Calculated properties

TiCrC₂ (R-3m), (11-20) face, 5.9 Å slab / GGA-PBEsol (remark: doubtful) / work function: 4.34 eV
BaPtSi (P2₁3), (001) face, 6.6 Å slab / GGA-PBE / work function: 3.10 eV
MnP-type NiSi, (100) face, 12.7 Å slab / r²SCAN / work function: 4.89 eV; vs expt.: NiSi (Pnma): work function = 4.84 eV
Ag3Sn (Pmmn), (100) surface, 9.6 Å film / PW91 / work function: 4.31 eV
B20 PtAl, (001) face, 9.8 Å slab / GGA-PBE / work function: 4.49 eV
MgMn₂Ir (Ama2), (100) face, 9.0 Å slab / GGA-PBE (remark: not the ground state) / work function: 4.16 eV
NbSe₂ (P6₃/mmc), 2D sheet, 1 monolayer / r2SCAN+rVV10 / work function: 5.73 eV; vs expt.: NbSe2 (P63/mmc): work function = 5.9 eV
VNiSi (F-43m), (110) face, 5.7 Å slab / GGA-PBE / work function: 4.36 eV
TiTaGe₂Si₂ (C2), (100) face, 8.5 Å slab / rev-vdW-DF2 / work function: 4.47 eV
alpha-Ti, (0001) face, 4.6 Å slab / r²SCAN / work function: 4.32 eV; vs expt.: work function = 4.45 eV (hcp, (0001) face)
Zr₃C₂N (P6₃22), (10-10) face, 14.6 Å slab / GGA-PBEsol / work function: 3.32 eV
L12 TaCo₃ (Pm-3m), (111) face, 4.1 Å slab / GGA-PBE / work function: 4.75 eV